DFT results

At the r2SCAN level, rhombohedral SnGeTe2 in R-3m, No. 166 shows a volume of 29.4 Å³ per atom. At the HSE06+D3 level, C6H4F4Br2P2 in P-1 (at 4.5 GPa) shows a volume of 12.5 Å³ per atom. At the HSE06+D3 level, monoclinic NaTaI6 in C2/m, No. 12 (biaxially strained by +2% in the (010) plane) shows a volume of 42.0 Å³ per atom. According to HSE06, orthorhombic ZrPdSi in Pnma, No. 62 (under an applied pressure of 4 GPa) has a volume of 15.9 Å³ per atom. At the r2SCAN level, rhombohedral RuPtGe2Si2 in R-3m, No. 166 shows a volume of 16.4 Å³ per atom. According to PBEsol, rhombohedral Ta7Cu6 in R-3m, No. 166 has a volume of 14.7 Å³ per atom. According to PET-OMat-S (machine-learned potential), Ti3Co2Si3 in Cmcm (+1.2% uniaxial strain along [010]) has a volume of 13.7 Å³ per atom. At the PBEsol level, trigonal Mg2BeCd3Te6 in P3m1, No. 156 shows a volume of 31.9 Å³ per atom. At the r2SCAN level, CdTe2O5 in C2/c shows a volume of 15.9 Å³ per atom. According to r2SCAN+D3(BJ), W2ReS4Se2 in Cm (at 2 GPa) has a volume of 18.0 Å³ per atom. At the HSE06 level, monoclinic K2Se5 in C2/m, No. 12 shows a volume of 29.7 Å³ per atom. At the PBEsol level, orthorhombic FeCoPtNi in Pmmm, No. 47 shows a volume of 11.9 Å³ per atom. At the PBEsol level, tetragonal SrCaMgAl7 in P-4m2, No. 115 (under an applied pressure of 8 GPa) shows a volume of 19.5 Å³ per atom. At the PBEsol level, CaScSb2 in I4/mmm shows a volume of 27.0 Å³ per atom. At the PBEsol level, tetragonal B7N4P3 in I-4m2, No. 119 (+1% [100] uniaxial strain) shows a volume of 8.1 Å³ per atom. At the HSE06 level, trigonal AgAuNiSn in P3m1, No. 156 (under an applied pressure of 2.5 GPa) shows a volume of 17.2 Å³ per atom. According to PBEsol, tetragonal TiMo4 in I4/m, No. 87 has a volume of 15.3 Å³ per atom. At the r2SCAN level, chalcopyrite ZnSiP2 in I-42d, No. 122 (biaxially strained by -2.4% in the (110) plane) shows a volume of 18.3 Å³ per atom. According to PET-OMat-S (machine-learned potential), AgSbSe in Pnma (+0.8% uniaxial strain along [001]) has a volume of 30.2 Å³ per atom. According to PET-MAD-S 1.6 (machine-learned potential), orthorhombic Ag2SnBiTe4 in Imma, No. 74 (Imma ordered phase, 46% dissimilar pairs) has a volume of 29.0 Å³ per atom. At the MACE-MPA-0 (machine-learned potential) level, trigonal ScInPbCl6 in P312, No. 149 (+1% [0001] uniaxial strain) shows a volume of 34.1 Å³ per atom. According to PBEsol, tetragonal In7AsSb6 in I-4m2, No. 119 has a volume of 33.7 Å³ per atom. According to MS2, rhombohedral AgRu in R-3m, No. 166 has a volume of 14.9 Å³ per atom. When unstrained Ga2S3 (Cc) is measured, the volume is 21.34 Å³/atom (294 K, diffraction). At the r2SCAN level, tetragonal Ga2S3 in I4_1md, No. 109 (-2% [001] uniaxial strain) shows a volume of 24.0 Å³ per atom.